Simulation summary

When Cr₅Se₈ [No. 12] is calculated with r2SCAN+rVV10, the ΔE_f is -0.78 eV per atom.

We ran r2SCAN+rVV10 on the (10-2) surface of HfSe3 [P21/m] and found that its surface energy γ is 0.37 J m-2.

When UHfNb2C4 [P2/m] is calculated with r²SCAN, the B_0 is 268 GPa.

When Sr3Ga2O6 [R-3c] (site: Sr2) is calculated with r2SCAN+U ΔSCF, scaled to measurement, the est. first 4f-to-5d transition energy of Ce(III) in absorption is 3.35 eV.

When K₂Ag₄Se₃ [No. 12] is calculated with r²SCAN, the calculated min. direct gap is 0.23 eV.

When the (112) surface of BeSnP2 [I-42d] is calculated with r²SCAN (remark: may be polar), the surface energy γ is 1.01 J m-2.

We ran r²SCAN on orthorhombic dimolybdenum carbide and found that its shear modulus G is 157 GPa and its E-modulus is 403 GPa. Experiment gives it a shear modulus of 139 GPa (ultrasonic pulse-echo) and a Young's modulus of 351 GPa (ultrasonic pulse-echo).

When a (11-22)-oriented surface of WCo [No. 194] (non-spin-polarized) is calculated with PBEsol, the work function is 4.75 eV.

We ran r²SCAN on InTaS₂ [No. 187] and found that its magnetic moment is 0.00 Bohr magnetons per atom.

We ran HSE06 on Ge2N3H [Cmc21] and found that its calculated min. direct gap is 4.78 eV and its calculated E_g^SOC is 4.56 eV.

We ran r²SCAN on ScZr₃₀Sn₁₈Si₅ [No. 166] (non-spin-polarized) and found that its ΔE_f is -0.71 eV per atom.

When magnesium thiochromite [No. 227] is calculated with r²SCAN, the maximum local magnetic moment is 2.80 μB, the saturation magnetic polarisation J_s is 0.53 T and the energy of the lowest non-ferromagnetic order relative to the ferromagnetic state is 9 meV per magnetic atom.